A sheet of 3R-MoS2 [R3m] (3 layers) was studied in DFT-LDA, where its computed energy gap equals 0.92 eV.
Within SevenNet-0 (machine-learned potential), NaTaN2 [R-3m] is found to have a formation energy from the elements of -0.95 eV/atom.
Within DFT (PBEsol), the (110) facet of TiCoCu2 [Pmmm] (8.7 Å film) (remark: doubtful) is found to have a computed energy gap of 0.00 eV.
SnGe3HfSiN8 [Pm] was studied in DFT (PBE), where its enthalpy of mixing ΔH_mix from the Pm end members SnGe3Si2N8 and SnGe3Hf2N8 equals 31.87 meV/atom.
Hf2CN [R-3m] was studied in DFT (PBE) (remark: doubtful: it includes the strain energy of another functional's geometry), where its formation energy from the elements equals -1.52 eV/atom.
Within DFT (PBE), the (11-20) surface of Cd2Zn2SeTe3 [R3m] (4.4 Å film) is found to have a VBM depth below vacuum of 5.50 eV.
Within DFT (PBE), a neutral Bi monovacancy (site 1 of 2) in Bi2TiWO8 [C2] (24-atom cell) is found to have a total spin moment m_s of the cell of 1 μ_B and a largest on-site spin moment of 0.415 μ_B.
The (11-20) surface of wurtzite InSb [P63mc] (6.9 Å film) was studied in DFT-LDA, where its surface energy equals 0.51 J m⁻².
Within HSEsol, ZrTi3O8 [Cmmm] is found to have a computed max. energy gap near E_F of 3.419 eV and a computed E_gap (HOMO-LUMO) of 3.419 eV.
Within DFT (PBEsol), the (10-10) facet of WMoN2 [P-3m1] (9.8 Å film) is found to have a workfunction of 4.51 eV.
Li2KAgF4 [I-4] was studied in DFT (PBE) (remark: doubtful), where its unit cell dimension c equals 7.391 Å.
A neutral vanadium monovacancy in MoVS4 [P-6m2] (24-atom cell, from the pure elements) was studied in DFT-LDA (remark: doubtful: it includes the strain energy of another functional's geometry), where its formation enthalpy equals 5.56 eV.
CdCoF4 [Cmmm] was studied in RPBE, where its net spin moment equals 0.50 μB/atom.
Within SevenNet-0 (machine-learned potential), a neutral Al monovacancy (site 3 of 3) in InAl3O6 [R3] (40-atom cell, from the pure elements) is found to have a formation enthalpy of 10.70 eV.
A freestanding sheet of Mo2S3Se [C2/m] (1 layer) was studied in HSE06@PBE (remark: doubtful), where its CBM depth below vacuum equals 3.42 eV.
Within DFT (PBE), an I-on-Te substitution (site 3 of 6) in a sheet of Bi3SbTe6 (1 in 12) (remark: doubtful) is found to have a total spin moment m_s of the cell of 0.280 μ_B and a largest on-site spin moment of 0.025 μ_B.
Within r²SCAN+SOC, Nb substituting for Ta in TaWMo [I4mm] (1 in 9) is found to have an electronic DOS in a window of about ±0.4 eV centered on the Fermi energy of 0.414 states/eV per atom.
The (10-10) facet of CrTaC2 [R-3m] (5.3 Å film) was studied in DFT (PBE), where its workfunction equals 4.41 eV.
Within MACE-MPA-0+D3(BJ) (machine-learned potential), RbKS3 [Cmc2_1] is found to have a shear modulus (VRH average) of 9.96 GPa, a Young's modulus (Voigt–Reuss–Hill average) of 25.59 GPa, a ν (Hill average) of 0.285, a polycrystalline longitudinal elastic wave velocity v_l of 3.594 km/s, a transverse sound velocity v_t of the polycrystalline aggregate of 1.970 km/s and a Debye temperature Θ_D from the average sound velocity of 213.9 K.
Within PBE+D3(BJ), the (100) facet of InAl2P3 [Cmc2_1] (12.0 Å film) is found to have a CBM depth below vacuum of 3.93 eV.
polar orthorhombic ZrO2 was studied in HSE06@PBE, where its computed minimum direct band gap equals 6.017 eV. Measurements on ZrO2 (monoclinic, P21/c) find a smallest direct gap of 5.3 eV (electron energy loss spectroscopy).
The (110) surface of NiCuAl2 [P4/mmm] (6.1 Å film) was studied in DFT (PBE), where its electronic DOS in a window of about ±0.2 eV centered on the Fermi energy equals 0.412 states/eV per atom.
Neutral H at an interstitial site in SnSi5C6 [P3m1] (48-atom cell) was studied in DFT-LDA, where its computed max. energy gap near E_F equals 0.740 eV and its computed E_gap (HOMO-LUMO) equals 0.000 eV.
Within r²SCAN+D3(BJ), Ga2CS [R3m] is found to have a computed max. energy gap near E_F of 1.201 eV and a computed E_gap (HOMO-LUMO) of 1.201 eV.
Within DFT (PBEsol), the (110) facet of NbW4 [I4/mmm] (6.7 Å film) is found to have a workfunction of 4.81 eV.
Cu substituting for Mg (site 1 of 2) in Mg2CdSnO4 [Pm] (1 in 8) was studied in vdW-DF-cx (remark: doubtful), where its total spin moment m_s of the cell equals 0.421 μ_B and its largest on-site spin moment equals 0.183 μ_B.
A neutral Ti antisite on the Zr site in ZrTi3Si4 [Pm] (32-atom cell, from the pure elements) was studied in DFT-LDA (remark: doubtful: it includes the strain energy of another functional's geometry), where its formation enthalpy equals 0.54 eV.
Sr3P4 [Fdd2] was studied in HSE06 hybrid DFT, where its computed minimum direct band gap equals 1.703 eV.
Within DFT (PBEsol), Se substituting for Te in HgTe [F-43m] (1 in 16) is found to have a substitution energy of -0.06 eV.
InGaZnO4 [R3m] was studied in DFT (PBE), where its formation energy from the elements equals -1.62 eV/atom.
HfZrSi2O8 [P2] was studied in SevenNet-0 (machine-learned potential), where its V/N equals 11.5 Å³/atom.
Within PBE+D3(BJ), Rb2CdI2Cl2 [I4/mmm] is found to have a V/N of 35.9 Å³/atom.